First-principles data

r2SCAN+rVV10 predicts that CuScTe (space group No. 129) has a volume per atom of 20.8 Å³/atom.

r2SCAN+U+rVV10 gives Cu₃O₂(BO₃) (space group No. 14) a volume per atom of 9.8 Å³/atom.

Experimentally, YS (Fm-3m) has a volume of 20.65 Å³/atom (diffraction). r2SCAN+rVV10 gives yttrium monosulphide (space group No. 99) a volume per atom of 22.1 Å³/atom.

HSE gives Ca6IrCu5As6 (space group P-62m) a volume per atom of 20.4 Å³/atom.

r²SCAN predicts that thallium diphosphate (space group No. 147) (spin-restricted) has a volume per atom of 16.9 Å³/atom.

r²SCAN predicts that Na₃CrGe₁₂Te₁₆ (space group No. 160) has a volume per atom of 28.5 Å³/atom.

r²SCAN gives RbBa₇Sc₄Nb₄O₂₄ (space group No. 115) a volume per atom of 14.0 Å³/atom.

r2SCAN+rVV10 predicts that NaLa₂Sb₂Se₂I (space group No. 129) has a volume per atom of 28.6 Å³/atom.

r²SCAN predicts that orthorhombic zirconium phosphate tungstate has a volume per atom of 15.8 Å³/atom.

r²SCAN gives Cu₂MgSiSe₂S₂ (space group No. 5) a volume per atom of 20.2 Å³/atom.

r2SCAN+U+rVV10 gives Sr7MnTaW7O32 (space group P1) a volume per atom of 13.9 Å³/atom.

r²SCAN gives KLa₁₂Sn₂VO₂₄ (space group No. 146) a volume per atom of 17.4 Å³/atom.

As measured, ZrSi (Cmcm) has a volume of 17.49 Å³/atom (diffraction). r²SCAN gives zirconium monosilicide (space group No. 62) a volume per atom of 17.6 Å³/atom.

HSE06+D3 gives (NO2)8(IF6)(PF6)7 (space group Pm) (no spin) a volume per atom of 12.7 Å³/atom.

r2SCAN+rVV10 predicts that NbOI3 (space group C2) has a volume per atom of 31.3 Å³/atom.

r²SCAN predicts that Pd₅Cu₂Ge (space group No. 55) has a volume per atom of 14.0 Å³/atom.

r2SCAN+U predicts that Li₄Co₅Ge₃O₁₆ (space group No. 3) has a volume per atom of 9.2 Å³/atom.

r2SCAN+rVV10 gives MoGa₆Al₇Sb₆As₇F (space group No. 146) a volume per atom of 25.0 Å³/atom.

r2SCAN+U gives GaRhV₂O₈ (space group No. 12) a volume per atom of 11.7 Å³/atom.

r²SCAN gives GdHfTaO₆ (space group No. 14) a volume per atom of 12.7 Å³/atom.

r²SCAN gives Mg₃Ni₂₀As₆ (space group No. 225) a volume per atom of 12.6 Å³/atom.

r2SCAN+rVV10 predicts that Ca5V3O13 (space group P1) has a volume per atom of 13.3 Å³/atom.

GGA-PBEsol gives Zr₅Pb₃O (space group No. 193) a volume per atom of 20.0 Å³/atom.

r²SCAN gives Ba₂Ti₅HO₉ (space group No. 123) a volume per atom of 11.6 Å³/atom.